PBEsol gives Ca₆O₈Ti (Fm-3m) an average volume per atom of 14 Å3/atom.
MACE-MPA-0 (machine-learned potential) gives Bi₂FeO₆Ru (R3) (-2.4% biaxial strain parallel to (0001)) a strain energy per atom of 9.508 meV per atom and an average in-plane stress (tensile positive) of -4.955 GPa.
optB88-vdW gives Mg₅O₆Zn (P-6m2) an electron effective mass of 0.34 m0.
PBEsol predicts that Mo3Ru3Co (R3m) (-1.5% biaxial strain in the (0001) plane) has a total magnetic moment per atom of 0.1 μ_B/atom.
HSE06 gives an atomically thin sheet of Hf₃Se₈Ti (uniaxially strained in-plane by -0.5%, normal to a shortest lattice vector) a computed VBM–CBM gap of 0.9 eV.
Experiment gives unstrained Na2OSb2Ti2 (I4/mmm) a volume of 20.40 Å³/atom (diffraction). MACE-MPA-0 (machine-learned potential) predicts that Na₂OSb₂Ti₂ (I4/mmm) (+3.6% biaxial strain parallel to (110)) has an average volume per atom of 22 Å3/atom.
PBE gives Cl₆Cs₂PbSn (P4/mmm) ([110], [001] shear strain component = +1.5%) a mean NN distance of 3.054 Å, a shortest Pb–neighbor distance in the first coordination shell of 2.839 Å and a distance from Pb to its farthest first-shell neighbor of 2.884 Å.
PW91 predicts that Li₄O₅Te (P-1) (-3% biaxial strain parallel to (010)) has a hole conductivity effective mass (directional harmonic mean) of 1.915 m0.
r2SCAN gives Al₄GaP₅ (Imm2) (+1% uniaxial deformation along [010], cell otherwise fixed) a computed lowest direct band-gap energy E_dir of 1.908 eV.
TPSS gives B1 zirconium nitride (pressure: 8 GPa) a N(E) within ~0.2 eV of EF of 0.325 states/eV per atom and an avg. Fermi velocity vF of 10.39 10⁵ m/s.
r2SCAN+rVV10 predicts that O₄Pb₃Zn (P4/mmm) has a lowest q = 0 optical phonon frequency ν_opt (minus sign if imaginary) of -324.3 cm⁻¹.
PBE+D3(BJ) gives Mo₃S₈W (P-6m2) (-2% biaxial strain parallel to (0001)) a hole conductivity effective mass (directional harmonic mean) of 0.828 m0, a strain energy per atom of 13.46 meV per atom and an average in-plane stress (tensile positive) of -6.221 GPa.